Calculated properties

K2AgSb in Cmcm, [100] axis strained uniaxially by -0.75% by GGA-PBEsol -> mean atomic volume 32.9 Å³/atom; vs expt.: unstrained K2AgSb (C2221): volume 33.97 Å³/atom (diffraction)